NbReS$_{4}$ [P$\bar{6}$m2] | PBE+D3(BJ) | formation energy: -0.8 eV per atom
Sr2SnNbO6 [P4/mmm] | optB88-vdW | volume: 14 Å³ per atom
LiMg$_{6}$CrO$_{8}$ [P4/mmm] | PBE | net magnetization: 0.2 μB/atom
cubic K$_{3}$Sb [Fm$\bar{3}$m] | r2SCAN | electron effective mass: 0.16 m_e
ordered Sn$_{0.5}$Si$_{0.5}$C [P3m1] | PBEsol | volumetric mass density: 5.426 g/cm3 | mean nearest-neighbor separation: 1.973 angstrom | cell length a: 3.320 angstrom | c-axis length: 10.95 angstrom | average of the 4 shortest interatomic distances from the Sn site: 2.115 angstrom
Mn$_{6}$RuPtN$_{2}$ [P4/mmm] | MACE-MPA-0 (machine-learned potential) | incompressibility: 146 GPa
Ca$_{2}$BiVO$_{6}$ [I4/m] | LDA | volume: 13 Å³ per atom
CuAu-ordered In$_{0.5}$Ga$_{0.5}$P [P$\bar{4}$m2] | LDA | theoretical VBM–CBM gap: 0.8 eV; vs observed: In0.5Ga0.5P (alloy, F-43m): band gap = 1.9 eV (295 K)